Computed values

Q: What does PBE give for ordered Ba0.5Sr0.5TiO3 (Fm-3m) ((001) biaxial strain, ε = +0.75%)?
A: The volume is 13 Å³ per atom.

Task: estimate the LDA result for ordered Ge0.125Si0.875 (Amm2).
Answer: volume 20 Å³ per atom

Task: estimate the PET-MAD-S 1.6 (machine-learned potential) result for HfTa2C3 (Cmcm).
Answer: volume 11 Å³ per atom

In the lab, unstrained InP (F-43m) shows a volume of 25.03 Å³/atom (diffraction).
Task: estimate the r2SCAN+D4 result for wurtzite InP (P63mc) (+1% uniaxial strain along [0001]).
Answer: volume 26 Å³ per atom

Q: What does PBE give for ordered In0.2Ga0.4Al0.4P (Imm2)?
A: The volume is 22 Å³ per atom.

Task: estimate the PET-OMat-S (machine-learned potential) result for K2CoTiO4 (Pmm2) (4 GPa).
Answer: volume 13 Å³ per atom

Task: estimate the PBE result for BiTiO3 (Pm-3m).
Answer: volume 13 Å³ per atom

Task: estimate the PBE result for Co3Ni2Si10 (C2/m) (uniaxial strain ε = +1% along [001]).
Answer: volume 13 Å³ per atom

Q: What does r2SCAN give for Y2InGaO6 (P-6m2) (+2% uniaxial strain along [1-100])?
A: The volume is 13 Å³ per atom.

Task: estimate the LDA result for GeSc2TiO6 (R3).
Answer: volume 11 Å³ per atom

Q: What does MACE-MPA-0 (machine-learned potential) give for ordered Mg0.4Zn0.6O (Imm2)?
A: The volume is 12 Å³ per atom.

Q: What does rigid-ion Morse (force field) give for Ca2ZrTiO6 (P4mm)?
A: The volume is 13 Å³ per atom.

As measured, Zn2As2O7 (C2/c) has a volume of 12.13 Å³/atom (240 K, diffraction).
Q: What does revPBE+D3(BJ) give for Zn2As2O7 (C2/m)?
A: The volume is 12 Å³ per atom.

Task: estimate the PET-OMAD-S+D3(BJ) (machine-learned potential) result for Cd5Hg2SeTe6 (Imm2) ((001) biaxial strain, ε = +3%).
Answer: volume 33 Å³ per atom

Q: What does LDA give for HfZr3Se8 (C2/m)?
A: The volume is 21 Å³ per atom.

Q: What does Stillinger-Weber (force field) give for Cd3Hg3SSe5 (P3m1)?
A: The volume is 27 Å³ per atom.